Computed values

Compound  Space group  Method  Result  experimental value
GeMoO4  I41md, No. 109  r2SCAN+U  Mo local moment 1.13 μB  -
Ca2CrSbO6  P21/c, No. 14  r2SCAN+U  magnetization M 0.3 μB/atom  saturation moment per atom 0.236 μB (powder, 5 K, magnetometry)
Rb3Pb2CuCl9  P-3m1, No. 164  r2SCAN+rVV10  closest Cu–Cl contact distance 2.42 Å; closest Pb–Cl contact distance 2.76 Å; closest Rb–Cl contact distance 3.74 Å  -
NiIrF6  P-31c, No. 163  r2SCAN+U  computed E_g^dir 0.47 eV  -
Cs3Ca2PaTe6  C2/m, No. 12  r2SCAN+rVV10  energy above the convex hull 0.0 meV per atom; E_coh 3.89 eV/atom; ρ_calc 5.11 g/cc; formation energy E_f calculated with spin–orbit coupling (SOC) -1.504 eV/atom  -
Y2AgZnAs2O2  P-4m2, No. 115  DFT-r2SCAN  hyperbolic spectral bandwidth Δ(ħω) 0.92 eV; absorptive part ε_2 of the interband dielectric function averaged from 800 to 2500 nm 5.2  -
CrVTe4  C2/m, No. 12  r2SCAN+rVV10  electric field gradient (EFG) V_zz at chromium nuclei -1.29 ×10²¹ V/m²; electric field gradient asymmetry η at the chromium nucleus 0.63; magnitude of the Cr quadrupole coupling constant 4.68 MHz; highest NQR transition frequency for Cr 2.49 MHz; electric field gradient (EFG) V_zz at vanadium nuclei 3.93 ×10²¹ V/m²; electric field gradient asymmetry η at the vanadium nucleus 0.79  -
ZrMn6Si6  P6/mmm, No. 191  DFT-r2SCAN  magnetization M 0.0 μB/atom  -